Simulation summary

Q: What does PBE+D2 give for Li3NbTe2S2 (Cmm2)?
A: The energy relative to the composition-weighted average of Li3NbS4 and Li3NbTe4 in their P-43m forms is -4.667 meV atom⁻¹.

Task: estimate the PET-MAD-S 1.6 (machine-learned potential) result for In2Ga2SbP3 (Fmm2).
Answer: E_f -0.33 eV atom⁻¹

Task: estimate the PET-OMat-S (machine-learned potential) result for the As(Se) defect in wurtzite zinc selenide (P6_3mc) (+2% (0001) epitaxial strain, dopant fraction 1/18).
Answer: substitution energy 1.50 eV

Q: What does DFT (PBE) give for the Te(Sb) defect (next to 4 In) in InGaSb2 (R3m) (25% Te doping)?
A: The unit-cell edge length a is 4.574 Å, the c-axis lattice parameter is 46.19 Å, the average distance from the dopant site to its 4 nearest neighbors is 2.975 Å and the relative variation of the volume per atom is 4.804 %.

Task: estimate the DFT-LDA result for Si substituting for Sb in In2PSb (P3m1) (under +0.5% of biaxial strain in the (0001) plane, 1 in 9).
Answer: electronic DOS in a window of about ±0.4 eV centered on the Fermi energy 0.113 states/eV per atom

Task: estimate the DFT (PBE) result for a freestanding sheet of TaWS4 (C2/m) (layer number N = 1).
Answer: work function Φ 5.80 eV

Task: estimate the DFT (PBE) result for the (10-10) surface of wurtzite GaN (P63mc) (11.2 Å film).
Answer: ionization potential 5.66 eV
In experiments on GaN (P63mc), the ionisation energy is 7.5 eV (p-type; sum of electron affinity and band gap).

Q: What does PBEsol+D3(BJ) give for cubic magnesium stannide(111) (thickness t = 15.6 Å)?
A: The conduction band minimum below the vacuum level is 3.19 eV.

Task: estimate the DFT (r2SCAN) result for a neutral Mo vacancy in W2MoCrN4 (P-3m1) (32-atom cell) (remark: doubtful).
Answer: electronic DOS in a window of about ±0.4 eV centered on the Fermi energy 0.460 states/eV per atom

Task: estimate the DFT (PBEsol) result for a freestanding sheet of InGaTe2 (remark: doubtful: the cell and its end members may not have kept one structure).
Answer: ΔE_mix vs. isostructural 2D GaTe and 2D InTe 5.414 meV atom⁻¹

Task: estimate the DFT (PBE) result for the neutral H(i) defect in GeSiC2 (P3m1) (36 atoms per supercell).
Answer: total magnetic moment per cell 1 μ_B and largest local spin magnetic moment μ_spin 0.144 μ_B

Task: estimate the DFT-LDA result for CdZn4Te5(11-20) (R3m) (thickness t = 6.5 Å) (remark: doubtful: it includes the strain energy of another functional's geometry).
Answer: surface energy 0.47 J m⁻²

Q: What does PBE+D3(BJ) give for ZrTiSe2Te2 (Pm)?
A: The V/N is 24.5 A^3/atom.

Task: estimate the DFT (PBEsol) result for a (001) thin film of titanium disilicide (TiSi2) (thickness ~11 Å, Ni replacing the outermost Ti atoms).
Answer: ⟨dNN⟩ 2.406 Å, distance between the outermost atomic planes 8.625 Å and distance from a substituted site to the nearest host atom in the film 2.253 Å

Task: estimate the DFT (PBE) result for InGaAsSb(11-20) (R3m) (thickness t = 6.6 Å).
Answer: surface energy 0.46 J m⁻²

Task: estimate the DFT (r2SCAN) result for the (100) surface of BaCdSbF (P4/nmm) (6.8 Å film).
Answer: conduction band minimum below the vacuum level 2.64 eV

Task: estimate the DFT-LDA result for TiSn3Se8 (P2/m).
Answer: electronic DOS in a window of about ±0.4 eV centered on the Fermi energy 0.409 states/eV per atom

Task: estimate the DFT (PBE) result for Al4PSb2As (Cm).
Answer: average distance between As and its 4 nearest neighbours 2.502 Å and average distance between Sb and its 4 nearest neighbours 2.666 Å

Task: estimate the hybrid DFT (HSE06) result for HfZrTi2Se8 (Pm).
Answer: calculated widest DOS gap near the Fermi level EF 1.144 eV and calculated electronic gap between occupied and empty levels 1.144 eV

Task: estimate the DFT (r2SCAN) result for In2TeSe(110) (P4/mmm) (thickness t = 15.3 Å).
Answer: work function Φ 4.32 eV

Task: estimate the HSE06@PBE result for the (11-20) surface of In2GaAlO6 (R-3) (5.3 Å film).
Answer: calculated Eg^dir 3.118 eV

Task: estimate the DFT (PBE) result for D03 triiron silicide.
Answer: net magnetic moment μ 1.20 μB per atom
In the lab, it shows a saturation moment per atom of 1.21 μB (D0_3 (AlFe3 type), 6.5 K).

Task: estimate the PBE+D3(BJ) result for the Pb(In) defect (site 1 of 3) in In3GaSe3S (P3m1) ((0001) biaxial strain ε∥ = +3% (ordered-cell indexing), 1 of 12 sublattice sites) (remark: doubtful: the moment doesn't fit the electron count, so bands are partly filled on this k-mesh).
Answer: total magnetic moment per cell 0.667 μ_B and largest local spin magnetic moment μ_spin 0.102 μ_B

Task: estimate the DFT (r2SCAN) result for KPb2 (Fd-3m) (remark: doubtful: the k-mesh, or the interpolation on it, may be too coarse).
Answer: electronic DOS in a window of about ±0.4 eV centered on the Fermi energy 0.364 states/eV per atom

Q: What does DFT (r2SCAN) give for the (11-20) surface of InAlPSb (R3m) (10.7 Å film)?
A: The ⟨dNN⟩ is 2.469 Å, the film thickness t from the outermost nuclear positions is 9.290 Å and the minimum interatomic distance is 2.302 Å.

Task: estimate the DFT (PBE) result for Gd4O4SeS (P2/m).
Answer: net magnetic moment μ 2.80 μB per atom

Task: estimate the r2SCAN+SOC result for ThPb(11-20) (R-3m) (thickness t = 7.0 Å).
Answer: work function Φ 3.20 eV

Task: estimate the PW91 result for the neutral V(Ta) defect in ditantalum silicide (Ta2Si) (Fm-3m) (silicon-rich, 24 atoms/cell) (remark: doubtful: it includes the strain energy of another functional's geometry).
Answer: energy of formation 0.92 eV

Q: What does PET-MAD-S 1.6 (machine-learned potential) give for Mg3Sc (P6_3/mmc)?
A: The V/N is 22.9 A^3/atom.

Q: What does PBE0@PBE give for the In(Al) defect in GaAlO3 (P-1) (1 in every 6 substituted)?
A: The calculated widest DOS gap near the Fermi level EF is 5.427 eV and the calculated electronic gap between occupied and empty levels is 5.427 eV.
Measurements on GaAlO3 (alloy, R-3c) find a band gap of 6.45 eV (film, XPS energy-loss onset).

Q: What does DFT (PBE) give for ScInN2(110) (P4/mmm) (thickness t = 9.2 Å)?
A: The conduction band minimum below the vacuum level is 3.85 eV.

Q: What does DFT (r2SCAN) give for B2NAs(010) (C2/m) (thickness t = 4.0 Å)?
A: The electronic DOS in a window of about ±0.2 eV centered on the Fermi energy is 0.210 states/eV per atom.